DFT results

TiN(100)/ZrS3 monolayer by r²SCAN+rVV10 (remark: the sheet didn't stay whole) -> energy per unit area to separate the interface into unrelaxed slabs 2.60 J m⁻², height of the monolayer above the substrate surface 2.59 Å, work function Φ of the contact 2.83 eV, change in vacuum level upon adsorption of the 2D material 2.34 eV
rock-salt ThN (space group Fm-3m) by DFT (r2SCAN) -> mean atomic volume 17 Å^3/atom; vs experimental value: volume 17.01 Å³/atom (diffraction)
orthorhombic AlGaN2(100) [wurtzite (11-20)] deposited on rhombohedral ZnSnF6(01-12) by r²SCAN+rVV10 with HSE06 band edges -> ΔE_v (AlGaN2 relative to ZnSnF6) 2.58 eV, ΔE_c (AlGaN2 relative to ZnSnF6) 0.643 eV
CrB-type NiB(010)/fcc Au(100) interface by r²SCAN+rVV10 -> work per unit area to separate the interface into two free surfaces 3.23 J m⁻², d_min (film–substrate) 2.33 Å, Φ(NiB) − Φ(Au) 0.0206 eV
Fm-3m Al(111) on R-3m KPrS2(0001) by r²SCAN+rVV10 -> d_min (film–substrate) 3.53 Å, interface dipole potential step ΔV 1.56 eV
a-Hf0.6Al0.4O1.8/4H-SiC by r²SCAN with hybrid band edges (remark: a learned potential made the glass; this method failed a lab check: barrier for electrons) -> ΔE_c (Hf0.6Al0.4O1.8 relative to 4H-SiC) 1.15 eV
C49 ZrSi2(010)/rhombohedral LaCuO2(01-12) interface by r²SCAN+rVV10 -> d_min (film–substrate) 1.63 Å, interface dipole potential step ΔV 1.94 eV
tetragonal SrS2(112) deposited on cubic NaBr(100) by r²SCAN+rVV10 with HSE06 band edges -> ΔE_v (SrS2 relative to NaBr) 2.56 eV, ΔE_c (SrS2 relative to NaBr) -0.398 eV